First-principles data

PET-OMat-S (machine-learned potential) predicts that Sn substituting for Al in MgScAlO4 [R3m] (under +0.5% of biaxial strain in the (0001) plane (on the ordered crystal's own axes), 1 in 4) has a ΔE_sub of 5.4 eV.

r2SCAN gives a neutral vacancy on the ruthenium sublattice (v(Ru)) in RuMoV2 [Fm-3m] (32 atoms per supercell, pure elements as reference) a ΔE_f of 4.0 eV.

PBEsol predicts that a neutral platinum self-interstitial (Pt(i)) in PdPtTe4 [P2/m] (24 atoms per supercell) has a maximum atomic displacement in the host lattice of 2.477 Å.

SCAN gives AuPdSrGe2 [F222] a calculated energy band gap of 0.0 eV.

PBEsol predicts that AlSc2N3(010) [C2/c] (t_film = 4.6 Å) has a mean nearest-neighbor separation of 2.056 Å, a slab thickness between the outermost nuclei of 3.203 Å and a shortest interatomic distance d_min of 1.986 Å.

PW91 gives Al2In2P2AsSb [Pmm2] (remark: doubtful: it includes the strain energy of another functional's geometry) an E_mix (ref. In4P2AsSb and Al4P2AsSb, both Pmm2) of 16.17 meV atom⁻¹.

PBE+D3(BJ) gives HfSn2S6 [C2/m] an a-axis length of 13.17 Å, a length of lattice vector b of 3.638 Å and a unit-cell parameter c of 8.687 Å.

MACE-MPA-0 (machine-learned potential) gives a neutral vacancy on the sulfur sublattice (V(S)) (site 4 of 7) in MoW3S7Se [P3m1] (48 atoms per supercell, pure elements as reference) (remark: doubtful: it includes the strain energy of another functional's geometry) a ΔE_f of 2.8 eV.

MACE-MPA-0+D3(BJ) (machine-learned potential) gives a titanium atom occupying a tin lattice site (Ti(Sn)) in PtSnHfSe6 [P3m1] (1 out of 4) a ΔE_sub of -2.1 eV.

PBEsol predicts that indium(II) telluride(010) [C2/m] (t_film = 8.9 Å) has an ionisation energy of 5.0 eV.

r2SCAN+D4 predicts that a 2D sheet of aluminum trichloride [C2/m] (number of layers: 3) has an energy of cleavage of 0.2 J/m².

MACE-MPA-0+D3(BJ) (machine-learned potential) predicts that In4CdZnO8 [F-43m] has a ΔH_f of -1.7 eV per atom.

PBE gives NiCoHfSi2(100) [I-4m2] (t_film = 5.6 Å) a mean nearest-neighbor separation of 2.336 Å, a slab thickness between the outermost nuclei of 4.183 Å and a shortest interatomic distance d_min of 2.192 Å.

Experiment gives Ag (Fm-3m) a mean surface energy of 1.14 J/m². MACE-MPA-0 (machine-learned potential) predicts that the (0001) surface of 4H-Ag [P63/mmc] (4.7 Å film) has a surface formation energy of 0.7 J/m².

SevenNet-0+D3(BJ) (machine-learned potential) predicts that a 2D sheet of BiSb3Te6 [Cm] (1-layer) has an energy of cleavage of 0.4 J/m².

In the lab, GaSe (P-6m2) shows an ionisation energy of 5.4 eV (ultraviolet photoemission in ultrahigh vacuum). optB88-vdW gives a 2D sheet of γ-gallium monoselenide (1-layer) an ionisation energy of 6.1 eV.

PBEsol predicts that the (0001) surface of β-Si3N4 [P63/m] (7.3 Å film) has an ionisation energy of 5.8 eV.

HSE06@PBE predicts that a 2D sheet of Ga8Te3SeS4 (remark: doubtful) has an ionisation energy of 5.4 eV.

HSE06@PBE gives potassium aluminium tetrafluoride(100) [I-4m2] (t_film = 7.3 Å) a calculated energy band gap of 8.6 eV.

PBEsol gives Zn3MgO4 [Amm2] an a-axis length of 3.261 Å, a length of lattice vector b of 7.783 Å, a unit-cell parameter c of 7.777 Å, a mass per unit volume of 4.786 g/cc, a mean nearest-neighbor separation of 1.942 Å and a shortest interatomic distance d_min of 1.937 Å.

PBEsol gives a lithium atom occupying a zinc lattice site (Li(Zn)) in ZnCdMg2O4 [Pm] (ε_biaxial = -1%, strain plane (001) in the ordered-cell basis, doping level 1/4) (remark: doubtful: the moment doesn't fit the electron count, so bands are partly filled on this k-mesh) a net magnetic moment of the simulation cell (spin only) of 0.671 Bohr magnetons and a largest local magnetic moment (spin contribution) of 0.105 Bohr magnetons.

BLYP predicts that TaTiCN(11-20) [R3m] (t_film = 9.2 Å) has a workfunction of 3.0 eV.

PBE predicts that B4Sb3As [P-43m] has a highest Γ-point phonon frequency of the simulation cell of 644.9 1/cm and an E_mix (ref. BAs and BSb, both F-43m) of 43.09 meV atom⁻¹.

r2SCAN gives a neutral vacancy on the tungsten sublattice (V(W)) (site 4 of 5) in Mo2W5C7 [Cm] (42 atoms per supercell) an average outward displacement of the defect's nearest neighbors of 0.122 Å and a maximum atomic displacement in the host lattice of 0.152 Å.